Simulation summary

Crystal, Symmetry, Method, Volume per atom [Å^3/atom], measured
Y3CBi, P4/mbm, PET-OMat-S (machine-learned potential), 23.8, -
Y8InGa3O2, Pm, SevenNet-l3i5 (machine-learned potential), 25.6, -
W5MoNi2, P-4m2, DFT (r2SCAN), 14.5, -
HfSi2, "P21/m, no. 11", PET-OMAD-S (machine-learned potential), 15.9, HfSi2 (Cmcm): volume 16.23 Å³/atom (diffraction)
Y5ScAsS5, "P1, no. 1", r²SCAN+SOC, 21.2, -
MnZnCr3AlSe8, "R3m, no. 160", hybrid DFT (HSE06), 21.4, -
Na3LiH12Si8O24, "P1, no. 1", DFT (r2SCAN), 10.6, -
CsCuBr3, "I4/mmm, no. 139", DFT (LDA), 26.5, CsCuBr3 (C2221): volume 30.98 Å³/atom (diffraction)